Crystal & Space group & Case & Theory & Result & experimental value \\
\hline
Zr$_2$HgGa & P4/mmm & same cell size and shape as Zr$_2$HgAl & LDA & electronic DOS in a window of about ±0.2 eV centered on the Fermi energy 0.741 states/eV per atom; mean magnitude of the group velocity on the Fermi surface 4.014 10⁵ m/s & - \\
chalcopyrite ZnGeAs$_2$ & - & at 1 GPa & r2SCAN & cell volume per atom 22.2 Å³ per atom & ZnGeAs2 (I-42d) at ambient pressure: volume = 22.40 Å³/atom (diffraction) \\
Ta$_2$NbW$_5$ & Cmmm & - & PBEsol & K$_0$ 277 GPa & - \\
Hf$_3$Ta$_4$TiSi$_4$ & Amm2 & ε$_{biax}$ = +2% in the (001) plane, all other strains zero & r²SCAN-L & electronic DOS in a window of about ±0.4 eV centered on the Fermi energy 0.546 states/eV per atom & - \\